DFT results

HSE06 predicts that PtS (Fm-3m) has a density of states within about 0.2 eV of the Fermi energy of 0.374 states/eV per atom and a mean carrier speed at the Fermi energy of 13.61 10⁵ m/s. MACE-MPA-0 (machine-learned potential) gives CsAlTe2 (cesium aluminum telluride) (Immm) (external pressure of 8 GPa) a mean atomic volume of 31.4 Å³/atom. r²SCAN gives La2NiCdO6 (R-3) (R-3 order with 50% unlike pairs) a mean atomic volume of 12.9 Å³/atom. r²SCAN gives Mg2PdH4 (magnesium palladium hydride) (I4/mmm) a bulk modulus B of 75 GPa. LDA predicts that YPb2 intermetallic (Cmcm) (remark: doubtful: it includes the strain energy of another functional's geometry) has a formation enthalpy of -0.50 eV/atom. When YPb2 (phase not stated) is measured, the formation enthalpy is -111.7 kJ/mol (direct isoperibol calorimetry). PBEsol gives B2AsP (P-4m2) a bulk modulus B of 155 GPa. r²SCAN predicts that ScMn2Ga5 (I4/mmm) (spins alternating (101) planes) has a density of states within about 0.4 eV of the Fermi energy of 0.584 states/eV per atom and a largest single-site spin moment (m_max) of 3.248 μB. GFN1-xTB (tight binding) predicts that Ga3Al4As6Sb (Imm2) has a mean atomic volume of 23.3 Å³/atom. PBEsol gives sodium metaniobate (P4mm) a mean atomic volume of 12.4 Å³/atom. When NaNbO3 (Pbcm) is measured, the volume is 11.88 Å³/atom (diffraction). BLYP gives TiTaPt2AlCu3 (Pmm2) (-3% equibiaxial strain in (001)) a calculated VBM–CBM gap of 0.00 eV. r²SCAN gives Bi2TeO6 (Cmce) a photon energy at which the absorption coefficient reaches 10 μm⁻¹ of 3.378 eV, a R at 589 nm of 17.57 %, a refractive index at a wavelength of 589 nm of 2.443, an extinction coefficient k at 589 nm of 0.001 and a refractive index at a wavelength of 193 nm of 2.426. G0W0+BSE gives silver(I) cyanide (R3m) (-0.5% equibiaxial strain in (11-20)) an E_b^exc of the direct-exciton ground state of 0.985 eV, a lowest optically allowed excitonic transition energy of 4.993 eV and an index of refraction n at a wavelength of 589 nm accounting for electron-hole attraction of 1.888. Experimentally, unstrained AgCN (R3m) has a refractive index of 1.685 (at 589 nm, in the basal plane, 298 K). SevenNet-l3i5 (machine-learned potential) predicts that TiFePd2 intermetallic (I4/mmm) has an elastic tensor component C44 of 50.32 GPa, a Poisson's ratio ν_H in the Hill approximation of 0.395, a longitudinal sound velocity v_l (polycrystalline) of 5.405 km/s, a polycrystalline transverse sound velocity of 2.253 km/s and a Debye temperature (elastic) of 312.2 K. HSE06+D3(BJ) predicts that selenium(VI) oxide (P-421c) (external pressure of 2 GPa) has a calculated minimum direct band gap of 4.304 eV. SevenNet-l3i5 (machine-learned potential) gives Ga6SeTe8 (P3m1) (remark: doubtful: it includes the strain energy of another functional's geometry) a formation enthalpy of -0.20 eV/atom. r²SCAN predicts that tetragonal YC2 (I4/mmm) (+5.4% shear strain between [100] and [001]) has a density of states within about 0.2 eV of the Fermi energy of 0.248 states/eV per atom, a mean carrier speed at the Fermi energy of 9.401 10⁵ m/s, an elastic strain energy of 1.576 meV atom⁻¹ and a shearing stress of 0.657 GPa. PBEsol+DMFT gives Fe2CoAl2Ga2 intermetallic (Fmmm) (-3% equibiaxial strain in (001)) a largest lasting magnetic moment of any d shell in the paramagnetic regime of 0.238 μB, a max. instantaneous d moment of 1.652 μB and a quasiparticle mass enhancement of 1.365. PBEsol gives Ag7Cu2 intermetallic (I4/mmm) a mean atomic volume of 15.5 Å³/atom. TM predicts that Sb6S2Se2Te5 (C2/m) (remark: doubtful: it includes the strain energy of another functional's geometry) has a formation enthalpy of -0.19 eV/atom. HSE06 gives Mo6AgSe8 (R-3) a mean atomic volume of 20.9 Å³/atom. PBEsol predicts that Pt4Cu3 (R3) has a formation enthalpy of -0.11 eV/atom. AM05+SOC predicts that Al3B3Sb4As2 (P3m1) (remark: doubtful: it includes the strain energy of another functional's geometry) has a formation enthalpy of 0.27 eV/atom. r²SCAN predicts that La2Au6Si (lanthanum gold silicide) (P-3m1) has a mean atomic volume of 21.4 Å³/atom. PBEsol predicts that HNiOF (R3m) (parallel (FM) spin order) has a length of lattice vector a of 3.050 Å, a c lattice constant of 13.91 Å, a density ρ of 4.210 g/cm3 and a mean NN distance of 1.392 Å.